Simulation summary

Task: estimate the r2SCAN result for RhVHf2 (P4/mmm).
Answer: mean density of states in a window of roughly ±0.2 eV centred on EF 0.981 states/eV per atom and average Fermi velocity 3.358 10⁵ m/s

Task: estimate the PBE result for ferric oxide (R-3c).
Answer: mean density of states in a window of roughly ±0.2 eV centred on EF 0.803 states/eV per atom, near-EF spin polarization -97.27 % and maximum site-projected spin moment 0.938 μ_B
As measured, it has an ordered moment of 4.22 μB (powder, for Fe, neutron diffraction).

Task: estimate the PBEsol result for a (110) slab of MnPt (P4/mmm) (10.1 Å thick film) (remark: not the ground state).
Answer: mean density of states in a window of roughly ±0.2 eV centred on EF 0.696 states/eV per atom, near-EF spin polarization -20.40 % and maximum site-projected spin moment 3.917 μ_B

Task: estimate the PBEsol result for the (110) surface of L10 CoNi (P4/mmm) (6.9 Å film).
Answer: mean density of states in a window of roughly ±0.2 eV centred on EF 1.262 states/eV per atom, near-EF spin polarization -78.37 % and maximum site-projected spin moment 1.942 μ_B

Q: What does BLYP give for NiFeB2 (Pmn2_1) (remark: doubtful)?
A: The mean density of states in a window of roughly ±0.2 eV centred on EF is 0.535 states/eV per atom.

Q: What does PW91 give for the (001) surface of Hf2Au (I4/mmm) (17.3 Å film)?
A: The mean density of states in a window of roughly ±0.2 eV centred on EF is 1.063 states/eV per atom.

Q: What does LDA give for a (100) slab of Pb2Al2ZrCa (I4mm) (6.4 Å thick film) (remark: doubtful)?
A: The mean density of states in a window of roughly ±0.2 eV centred on EF is 0.661 states/eV per atom.

Q: What does r2SCAN give for B2 CoAl (Pm-3m)?
A: The mean density of states in a window of roughly ±0.2 eV centred on EF is 0.353 states/eV per atom.

Q: What does PBE give for a (11-20) slab of MoW2Nb3 (P3m1) (6.8 Å thick film)?
A: The mean density of states in a window of roughly ±0.2 eV centred on EF is 1.059 states/eV per atom.

Q: What does r2SCAN give for the (11-20) surface of TaSiC2 (R3m) (8.0 Å film)?
A: The mean density of states in a window of roughly ±0.2 eV centred on EF is 0.208 states/eV per atom.

Task: estimate the PBEsol result for a (010) slab of TiNi martensite (7.9 Å thick film).
Answer: mean density of states in a window of roughly ±0.2 eV centred on EF 1.111 states/eV per atom

Task: estimate the PBE result for a (101) slab of diplatinum silicide (I4/mmm) (9.8 Å thick film).
Answer: mean density of states in a window of roughly ±0.2 eV centred on EF 0.307 states/eV per atom